Computed values

| formula | space group | case | functional | volume [Å^3/atom] | measured |
|---|---|---|---|---|---|
| TiAl4 | I4/m | - | DFT-HSE06 | 16.0 | - |
| LaZrAg2Sb2 | P-3m1 | - | DFT-HSE06 | 23.7 | - |
| ordered TaNbGe₀.₅Si₀.₅ | P4mm, no. 99 | - | DFT-PBEsol | 16.4 | - |
| NaIO3 | Pmn21 | - | DFT-PBEsol | 17.1 | NaIO3 (Pna21): volume = 14.94 Å³/atom (diffraction) |
| ordered AlP₀.₅As₀.₅ | P4̄m2, no. 115 | at 4 GPa | PBEsol+D3(BJ) | 20.2 | - |
| PdNa₂H₆ | Fm3̄m, no. 225 | +3% uniaxial strain along [001] | DFT-PBEsol | 10.7 | - |
| Zn₂RhSc₃ | P4/mmm, no. 123 | - | DFT-PBEsol | 17.4 | - |
| PdY | Cmcm, no. 63 | - | DFT-HSE06 | 22.4 | - |
| ordered Cs₂AuP₀.₅As₀.₅ | Amm2, no. 38 | - | DFT-PBEsol | 34.2 | - |
| Cu3Au-type Ni₃Mn | - | -2% uniaxial strain along [001] | r2SCAN+rVV10 | 11.0 | unstrained Ni3Mn (Pm-3m): volume = 11.60 Å³/atom (diffraction) |
| RbCsTeF₄Br₂ | I4̄m2, no. 119 | - | SevenNet-0 (machine-learned potential) | 30.0 | - |
| KVBrCl5 | Imm2 | - | PET-MAD-S 1.6 (machine-learned potential) | 29.1 | - |
| ordered Hf₀.₅Ti₀.₅VGe | I4mm, no. 107 | - | DFT-HSE06 | 15.6 | - |
| VYO₄ | I4₁/amd, no. 141 | - | SG4 | 13.2 | volume = 13.28 Å³/atom (diffraction) |
| Ca2CdO3 | Immm | - | r2SCAN+D3(BJ)-ATM | 14.2 | - |
| MgCa₂PAs | Cmc2₁, no. 36 | - | DFT-PBEsol | 23.9 | - |